Compound, Space group, System, Functional, Remark, Result, experimental value
Ba9SrTi10O30, P4, -, DFT (LDA), -, mean atomic volume 12.2 A^3/atom, -
rock-salt CaS, Fm-3m, -, PBE0, -, calculated direct gap Eg^dir 5.04 eV, smallest direct gap = 5.34 eV
Heusler Mn2VAl, Fm-3m, -, BLYP, -, Mn spin moment 1.39 μB; V spin moment 0.76 μB, "ordered moment = 1.5 μB (for Mn, give or take 0.3, by neutron diffraction), ordered moment = 0.9 μB (for V, by neutron diffraction)"
SnP2S6, R3, -, DFT (LDA), -, ΔHf -0.31 eV per atom, -
pyrite-type manganese disulfide, -, -, DFT (PBE), -, unit-cell parameter a 5.995 angstrom, a = 6.095 Å (pyrite)
Ba2GdInTe5, Cmc21, -, DFT (PBEsol), -, calculated direct gap Eg^dir 0.65 eV, -
Nb3Ir, Pm-3n, -, optB86b-vdW, -, unit-cell parameter a 5.137 angstrom, "a = 5.131 Å (A15, 298 K)"
rocksalt chromium mononitride, -, -, vdW-DF3-opt2, -, mean atomic volume 8.6 A^3/atom, volume = 8.92 Å³/atom (diffraction)
AlB2-type MgB2, P6/mmm, -, revTPSS, -, ΔHf -0.15 eV per atom, formation enthalpy = -55.66 kJ/mol (calorimetry)
tetraiodosilane, "Pa-3, no. 205", -, r²SCAN0, -, calculated direct gap Eg^dir 4.92 eV, -
alpha-zirconium, "P6_3/mmc, no. 194", -, HSEsol, -, T_Debye 327 K, "Debye temperature = 290 K (calorimetric, low-temperature limit)"
pyrochlore lanthanum hafnium oxide, -, -, PBE0, the highest of several, longitudinal optical phonon frequency at the Γ point 655 cm⁻¹, -
YbTe, Fm-3m, -, HSEsol, without LO-TO splitting, ω_max(Γ) 110 cm⁻¹, zone-centre TO phonon = 98 cm⁻¹ (IR)
dicalcium magnesium disilicate, "P-42_1m, no. 113", -, rev-vdW-DF2, -, unit-cell parameter a 7.842 angstrom; length of lattice vector c 4.999 angstrom, "a = 7.86, c = 5.024 Å (diffraction)"
LaIr3, "R-3m, no. 166", -, r²SCAN+D4, -, mean atomic volume 18.4 A^3/atom, -
orthorhombic yttrium orthoferrite, "Pnma, no. 62", -, BLYP, in its own antiferromagnetic order, magnetic moment per atom 0.00 Bohr magnetons per atom, -
HgSO4, Pmn21, -, revTPSS, -, ΔHf -0.98 eV per atom, "formation enthalpy = -707.5 kJ/mol, or -1.222 eV/atom (298 K)"
La5Si3, "I4/mcm, no. 140", -, HSE06+D3, -, magnetic moment per atom 0.00 Bohr magnetons per atom, -
β-lead difluoride, -, -, revPBE, without LO-TO splitting, ω_max(Γ) 227 cm⁻¹, "highest zone-centre phonon = 257 cm⁻¹ (300 K, Raman scattering)"
La3CuO2S3, "Pnma, no. 62", -, r²SCAN+rVV10, -, crystal cohesive energy 6.25 eV per atom, -
zircon-type ytterbium orthovanadate, -, -, AM05, "the same as without the splitting, since it is a metal in AM05", maximum phonon frequency at Γ with the non-analytical term correction 888 cm⁻¹, -
beta-silver(I) iodide, -, -, hybrid DFT (HSE06), -, calculated direct gap Eg^dir 2.54 eV, "band gap = 2.8 eV (wurtzite, 300 K)"
AlVTe2O8, P21/c, -, vdW-DF2, -, unit-cell parameter a 8.281 angstrom; b 4.914 angstrom; length of lattice vector c 18.107 angstrom; β 112.92 deg, "a = 7.935 Å (298 K, X-ray diffraction, on the paper's own axes)"
AgBiP2S6, P-1, -, vdW-DF3-opt2, -, ΔHf -0.30 eV per atom, -
MnGeAs2, I-42d, on the r2SCAN structure, PBEsol-1/2, -, calculated band gap Eg 1.15 eV, -
iron disilicide, "Cmce, no. 64", -, r²SCAN0, -, magnetic moment per atom 0.00 Bohr magnetons per atom, -
Y2Fe14B, "P4_2/mnm, no. 136", -, r²SCAN0, -, mean atomic volume 14.2 A^3/atom, volume = 13.54 Å³/atom (diffraction)
rocksalt nickel monoxide, -, using the r²SCAN-D3 relaxed structure, hybrid DFT (HSE06), on the structure from r²SCAN+D3, high-frequency relative permittivity 5.12, "electronic permittivity = 5.25 (at room temperature, by infrared reflectivity, on a single crystal)"
CsMnBr3, P63/mmc, -, B3LYP, -, unit-cell parameter a 7.993 angstrom; length of lattice vector c 6.707 angstrom, a = 7.609 Å (CsNiCl3 type)
berndtite (tin(IV) sulfide), "P-3m1, no. 164", -, DFT (PBEsol), "of the electrons alone, at long wavelengths", refractive index n 2.73; birefringence 0.543, "refractive index = 2.16 (at 589 nm, least principal value), size of the birefringence = 0.69 (CdI2 type, single crystal, at 690 nm)"
L12 FePd3, Pm-3m, -, PBE+D3, -, ΔHf -0.08 eV per atom, formation enthalpy = -63.99 kJ/mol (high-temperature direct synthesis calorimetry)
gamma-lithium metaaluminate, -, -, B3LYP, -, calculated direct gap Eg^dir 6.91 eV, -